Simulation summary

Task: estimate the DFT-LDA result for thiospinel Co₂NiS₄.
Answer: atomic volume 13.5 Å³/atom

Q: What does PBE0 give for GeSi₂O₆ (space group C222, orthorhombic) (under 6 GPa pressure)?
A: The calculated band gap is 7.30 eV.

Q: What does DFT (PBEsol) give for CuNa₂P (space group Cmcm, orthorhombic) (-1.2% [100] uniaxial strain)?
A: The largest Na–ligand distance in the first coordination shell is 3.258 Å and the average transverse strain is 0.097 %.

Task: estimate the MACE-MPA-0 (machine-learned potential) result for BiSbSe₄ (space group Cmmm, orthorhombic).
Answer: ΔE_f -0.02 eV atom⁻¹

Task: estimate the WC result for ZrHfO₄ (space group Pc, monoclinic).
Answer: calculated lowest direct bandgap 3.771 eV

Task: estimate the HSE06 hybrid DFT result for SiGe (space group P3m1, trigonal).
Answer: calculated band gap 1.12 eV
In the lab, Si0.5Ge0.5 (alloy, amorphous) shows an optical gap of 1.43 eV (film, hydrogenated a-Si,Ge:H, about 50 at.% Ge, magnetron sputtered, Tauc plot).

Task: estimate the HSE06@PBE result for AlInMgO₄ (space group Imma, orthorhombic).
Answer: calculated lowest direct bandgap 4.278 eV

Task: estimate the PBE+D3(BJ) result for Ga₂TeSe (space group P6̄m2, hexagonal).
Answer: shear modulus (VRH average) 17.58 GPa, Hill Young's modulus E_H 43.85 GPa, single-crystal elastic constant C11 80.16 GPa, single-crystal elastic constant C12 21.32 GPa, single-crystal elastic constant C13 12.07 GPa and single-crystal elastic constant C33 33.91 GPa

Q: What does SCAN give for AgYGe (space group P6̄2m, hexagonal) (remark: doubtful: the k-mesh, or the interpolation on it, may be too coarse)?
A: The N(E) within ~0.2 eV of E_F is 0.119 states/eV per atom.

Task: estimate the DFT (PBE) result for TiSi (space group P6₃/mmc, hexagonal).
Answer: compression modulus 107 GPa

Q: What does GW (G0W0@PBEsol) give for zincblende GaN (space group F4̄3m, cubic) ((110) biaxial strain, ε = +3%)?
A: The calculated band gap is 2.29 eV.
Experiment gives unstrained GaN (zincblende, F-43m) a band gap of 3.3 eV (0 K, direct).

Task: estimate the DFT (PBEsol) result for ScGeSe₂I (space group I4̄m2, tetragonal) ((001) biaxial strain, ε = -0.8%).
Answer: E_strain 0.775 meV per atom and average in-plane normal stress (+ tensile, − compressive) -0.537 GPa

Q: What does WC give for TaLaO₄ (space group P2/c, monoclinic) (-1% [001] uniaxial strain)?
A: The atomic volume is 13.6 Å³/atom.
As measured, unstrained TaLaO4 (Cmc21) has a volume of 13.61 Å³/atom (diffraction).

Task: estimate the DFT (PBEsol) result for TiCo (space group R3̄m, rhombohedral).
Answer: average v_F 3.698 10⁵ m/s and total energy with respect to the CsCl structure type 324.1 meV per atom

Task: estimate the DFT-LDA result for TlCuLi₂As₂ (space group R3m, rhombohedral) (under 10 GPa pressure).
Answer: N(E) within ~0.2 eV of E_F 0.106 states/eV per atom

Q: What does PET-MAD-S 1.6 (machine-learned potential) give for MoVTi₂N₄ (space group Cm, monoclinic)?
A: The compression modulus is 285 GPa.

Task: estimate the DFT (PBEsol) result for CoIr₂Ru₃ (space group P3̄m1, trigonal) (-1.5% [0001] uniaxial strain).
Answer: average transverse strain 0.276 %

Task: estimate the SevenNet-l3i5+D3(BJ) (machine-learned potential) result for In₂PAs (space group P4̄m2, tetragonal) (-2% [001] uniaxial strain).
Answer: atomic volume 26.9 Å³/atom

Task: estimate the SevenNet-0 (machine-learned potential) result for LaBiFe2O6 (space group R3) (+2% biaxial strain in the (0001) plane, other dimensions held).
Answer: E_strain 9.527 meV per atom and average in-plane normal stress (+ tensile, − compressive) 5.926 GPa

Task: estimate the DFT (PBE) result for LaFe3Sn2 (space group P6/mmm).
Answer: N(E) within ~0.2 eV of E_F 0.990 states/eV per atom, spin polarization around the Fermi energy -19.75 % and maximum local spin moment 2.335 μ_B

Task: estimate the rigid-ion Morse (force field) result for ZnMgO₂ (space group Pmc2₁, orthorhombic) (+1% [100] uniaxial strain).
Answer: E_strain 0.319 meV per atom and uniaxial stress σ (positive in tension) 0.864 GPa

Task: estimate the DFT (PBEsol) result for RuMnAs (space group P6̄2m, hexagonal) (under 6 GPa pressure).
Answer: dilatation ΔV/V -2.954 %

Task: estimate the r2SCAN meta-GGA result for VNbTaN₃ (space group P6̄m2, hexagonal) (14% unlike-species pairs, P6̄m2 ordering).
Answer: ΔE_f -1.32 eV atom⁻¹

Task: estimate the WC result for InGaPAs (space group P-4m2).
Answer: calculated band gap 0.16 eV